PBEsol gives rhombohedral Cd2GaBiO6 (cadmium gallium bismuth oxide) in R3, No. 146 a shear modulus (VRH average) of 60.18 GPa, a polycrystalline Young's modulus (Hill) of 158.8 GPa, an elastic stiffness c11 of 268.5 GPa, an elastic stiffness c12 of 135.9 GPa, an elastic stiffness c13 of 94.38 GPa and an elastic stiffness c33 of 175.9 GPa.
PBEsol gives hexagonal intermetallic CaZnSn in P6_3/mmc, No. 194 (at the lattice parameters of BaZnSn) a mean density of states in a window of roughly ±0.2 eV centred on E_F of 0.363 states/eV per atom, an orientationally averaged unscreened plasma frequency of 2.164 eV, a bare in-plane plasma frequency ω_p,ab of 2.394 eV, an unscreened plasma frequency along c of 1.607 eV, a ρ_0λ averaged over transport directions of 47.40 10⁻¹⁶ Ω m² and a resistivity–mean free path product in the basal plane of 43.09 10⁻¹⁶ Ω m².
r²SCAN predicts that orthorhombic Hf2V2N3 (hafnium vanadium nitride) in Imm2, No. 44 has a mean atomic volume of 12 Å3/atom.
DD-RSH-CAM predicts that tetragonal TlGaF4 (thallium gallium fluoride) in P4/mmm, No. 123 (at the lattice parameters of CsGaF4) has a computed minimum direct band gap of 7.748 eV.
PBEsol predicts that monoclinic Ba1 Hf1 Li2 S1 Se3 in Cm, No. 8 has a density ρ of 4.898 g/cm³, a mean nearest-neighbor separation of 2.562 Å, a lattice parameter a of 8.341 Å, a b lattice parameter of 9.948 Å, a length of lattice vector c of 6.418 Å and an interaxial angle β in the conventional cell of 130.3 °.
MS0 predicts that monoclinic Cu2AlS3 (copper aluminum sulfide) in Cm, No. 8 has a mean density of states in a window of roughly ±0.4 eV centred on E_F of 0.539 states/eV per atom.
r²SCAN gives LiAgMoO4 in I-4 a ΔE_f of -1.8 eV per atom.
r²SCAN+D3(BJ)+SOC gives alpha-arsenic telluride a mean atomic volume of 29 Å3/atom. When As2Te3 (C2/m) is measured, the volume is 28.45 Å³/atom (diffraction).